MgAu2Ga [Fm-3m, cubic], +2.4% biaxial strain in the (001) plane by GW (G₀W₀@PBEsol) => electronic density of states near the Fermi level (within about 0.2 eV) 0.264 states/eV per atom
C [I4/mmm, tetragonal] by r2SCAN+D3(BJ) => electronic density of states near the Fermi level (within about 0.2 eV) 0.382 states/eV per atom, mean Fermi speed 8.407 10⁵ m/s
CdMnSe2 [R3m, rhombohedral] by LDA (remark: not the ground state) => frequency of the lowest Γ-point optical mode (negative values denote imaginary frequencies) 37.05 cm⁻¹
Pd3In [Fm-3m] by PBEsol => ΔH_f -0.44 eV per atom [observed: Pd3In (I4/mmm): formation enthalpy = -212.6 kJ/mol (powder, 320 K, liquid-tin solution calorimetry)]
Cs2Ag2HfS4 [C222, orthorhombic] by r²SCAN => volume per atom 29.4 Å^3/atom
Fe5Al3 [Cmmm, orthorhombic], -0.75% uniaxial strain along [001] by PBEsol => electronic density of states near the Fermi level (within about 0.2 eV) 0.959 states/eV per atom, degree of spin polarisation around E_F -33.41 %, highest spin magnetic moment among all atomic sites 2.000 μB, ΔE vs. the undeformed cell 0.628 meV/atom, axial stress under uniaxial loading (tensile positive) -2.449 GPa
Ge2MgS2Te [P-3m1, trigonal] by TASK => reciprocal of the direction-averaged inverse hole effective mass 0.270 m0
BaZnSb2 [P4/nmm], +0.8% biaxial strain in the (001) plane by PBEsol => electronic density of states near the Fermi level (within about 0.2 eV) 0.170 states/eV per atom, ΔE vs. the undeformed cell 1.041 meV/atom, mean in-plane stress σ_∥ (positive = tensile) 0.725 GPa
In2Ga2SSe3 [Pm, monoclinic], -2.4% biaxial strain in the (001) plane by N12-SX => calculated smallest valence-to-conduction band gap at the same k-point 2.157 eV
Ba3SiN3 [R-3, rhombohedral] by HSE06 => density ρ 5.159 g/cm3, average nearest-neighbour interatomic distance 2.165 Å, lattice parameter a 10.06 Å, unit cell dimension c 10.61 Å, average nearest-neighbor distance at the 5-coordinate Ba site 2.876 Å
InGaSSe [Pmn21, orthorhombic], -2% biaxial strain in the (001) plane by GLLB-SC => reciprocal of the direction-averaged inverse hole effective mass 0.686 m0
ScHfAu4Si2 [Amm2, orthorhombic], -2.4% biaxial strain in the (001) plane by PBEsol => electronic density of states near the Fermi level (within about 0.2 eV) 0.283 states/eV per atom, ΔE vs. the undeformed cell 16.46 meV/atom, mean in-plane stress σ_∥ (positive = tensile) -6.459 GPa
Hf5Ru3 [P4/mmm] by PET-OMAD-S (machine-learned potential) => C44 73.96 GPa, Poisson's ratio (Voigt–Reuss–Hill average) 0.282, polycrystalline P-wave velocity 4.256 km/s, S-wave velocity of the polycrystalline material 2.343 km/s, θ_D^el 298.5 K
CaPb2S3 [P-3m1, trigonal] by LDA (remark: without LO-TO splitting) => highest-frequency Γ mode without LO–TO splitting 268 cm⁻¹
O1-NiO2 [P-3m1, trigonal], started as C2/m by PBE0 (remark: doubtful: it includes the strain energy of another functional's geometry) => energy difference ΔE with respect to the P-3m1 phase 0.17 meV/atom
C2Cl4N3P [Cmcm], -1% uniaxial strain along [001] by DD-r2SCANH => calculated band-gap energy 6.90 eV